Computed values

Experimentally, KNbO3 (Amm2) has a formation enthalpy of -1336 kJ/mol, or -2.769 eV/atom (orthorhombic perovskite, powder, 298 K, oxide melt solution calorimetry with thermochemical cycle). KNbO3 (space group Amm2) was studied in LDA, where its ΔH_f equals -3.00 eV atom⁻¹.
Experimentally, AlN (phase not stated) has a band gap of 6.2 eV (extrapolated to 0 K, Varshni fit). Within GW (G₀W₀@PBE), B1 AlN is found to have a calculated VBM–CBM gap of 5.82 eV.
ordered CdS0.8Se0.2 (space group R3m) was studied in Stillinger-Weber (force field), where its atomic volume equals 25.4 Å³ per atom.
Within PBE, ordered LiZn0.5Cd0.5P (space group P-4m2) (uniaxially strained by +2% along [100], zero transverse strain) (remark: without LO-TO splitting) is found to have a highest optical phonon frequency at Γ of 359 1/cm.